Computed values

compound	symmetry	case	theory	remark	highest zone-center phonon frequency [cm-1]	measured
PbSrZr<sub>2</sub>O<sub>6</sub>	I-42m, No. 121	-	MACE-MPA-0 (machine-learned potential)	without LO-TO splitting	758	-
wurtzite gallium antimonide	-	-1.5% uniaxial strain along [11-20], other dimensions held	PW91	doubtful: differences from other cells or methods may come from unequal k-meshes, smearings or other settings; without LO-TO splitting	223	GaSb (F-43m): highest zone-centre phonon = 226 cm⁻¹ (by Raman scattering, on a bulk sample)
HfZrN2	P4/mmm	-	GGA-PBEsol	without LO-TO splitting	522	-
HgAg<sub>3</sub>	Pm-3m, No. 221	on the lattice of HgTi3	DFT-LDA	without LO-TO splitting	178	-
In<sub>4</sub>GaBN<sub>6</sub>	Cm, No. 8	-	PET-MAD-S 1.6 (machine-learned potential)	without LO-TO splitting	764	-
RbYOTe	Pmm2, No. 25	-1.5% biaxial strain in the (001) plane	PET-OMat-S+D3(BJ) (machine-learned potential)	without LO-TO splitting	402	-
La3Mg	Pm-3m	-	GGA-PBEsol	without LO-TO splitting	175	-
HfSi<sub>2</sub>CGe<sub>2</sub>	Cm, No. 8	-	PET-OMAD-S (machine-learned potential)	without LO-TO splitting	805	-
YGaAlN<sub>3</sub>	Imm2, No. 44	-	MACE-MPA-0 (machine-learned potential)	without LO-TO splitting	571	-
ordered Hf<sub>0.5</sub>Zr<sub>0.5</sub>Se<sub>2</sub>	P-3m1, No. 164	-	PET-OMat-S+D3(BJ) (machine-learned potential)	without LO-TO splitting	266	-
In<sub>2</sub>Al<sub>3</sub>NAs<sub>4</sub>	Cm, No. 8	-	MACE-MPA-0 (machine-learned potential)	without LO-TO splitting	615	-
Cd4SeS3	P-43m	-	GGA-PBEsol	without LO-TO splitting	277	-
Ga<sub>6</sub>AsSb<sub>5</sub>	Cm, No. 8	-	PET-OMAD-S (machine-learned potential)	without LO-TO splitting	234	-
ordered Mg<sub>0.5</sub>Cd<sub>0.5</sub>Te	P4/mmm, No. 123	-1.5% uniaxial strain along [001], other dimensions held	r²SCAN	without LO-TO splitting	165	-
h-MgO	P63/mmc	+0.75% uniaxial strain along [0001]	GGA-PBE	without LO-TO splitting	518	unstrained MgO (rocksalt, Fm-3m): highest zone-centre phonon = 396 cm⁻¹ (single crystal, 300 K, infrared spectroscopic ellipsometry)
AuCu<sub>2</sub>	P-3m1, No. 164	-3% uniaxial strain along [0001], other dimensions held	DFT-LDA	without LO-TO splitting	275	-
3R-MoSSe	-	-	optB88-vdW	without LO-TO splitting	425	MoSSe (Janus 2H-type monolayer, P3m1): highest zone-centre phonon = 444 cm⁻¹ (monolayer, 10 K, Raman)
Ti<sub>3</sub>Co<sub>3</sub>GeSi<sub>2</sub>	P-62m, No. 189	-	MACE-MPA-0 (machine-learned potential)	without LO-TO splitting	409	-
TaIrCo2	P4/mmm	+3.38% shear strain between [110] and [001]	PET-OMat-S (machine-learned potential)	without LO-TO splitting	248	-
scandium thiophosphate	I-4, No. 82	-	GGA-PBEsol	without LO-TO splitting	540	-
ScGaN2	P4/mmm	-	GGA-PBEsol	without LO-TO splitting	550	-
VTiNbO6	Cm	-	MACE-MPA-0 (machine-learned potential)	without LO-TO splitting	730	-
Zn<sub>4</sub>SnSiO<sub>8</sub>	I-4, No. 82	-1.5% biaxial strain in the (110) plane, other dimensions held	GGA-PBEsol	without LO-TO splitting	870	-
Zn3STe2	P-3m1	-	PET-OMAD-S (machine-learned potential)	without LO-TO splitting	201	-
HfVO<sub>4</sub>	P-4m2, No. 115	-	SevenNet-l3i5 (machine-learned potential)	without LO-TO splitting	644	-
HfS2	-	sheet, +0.75% biaxial strain in its plane	MS2	without LO-TO splitting	327	-
Sc<sub>2</sub>GeSiO<sub>7</sub>	Cm, No. 8	-	MACE-MPA-0 (machine-learned potential)	without LO-TO splitting	1013	-
BiSbSe<sub>2</sub>Te	-	atomically thin sheet	PET-OMat-S (machine-learned potential)	without LO-TO splitting	177	-
Hf<sub>3</sub>AlC<sub>2</sub> MAX phase	-	-	MACE-MPA-0 (machine-learned potential)	without LO-TO splitting	576	-
TiGe	F-43m, No. 216	-	GGA-PBE	without LO-TO splitting	244	-
In<sub>4</sub>Al<sub>2</sub>P<sub>3</sub>Sb<sub>3</sub>	P3m1, No. 156	-	PET-OMat-S (machine-learned potential)	without LO-TO splitting	418	-
GaB<sub>3</sub>N<sub>2</sub>As<sub>2</sub>	Pmm2, No. 25	-	GFN1-xTB (tight binding)	doubtful: it relaxed to a cell whose proportions differ from the given one's by over 8%; without LO-TO splitting	1285	-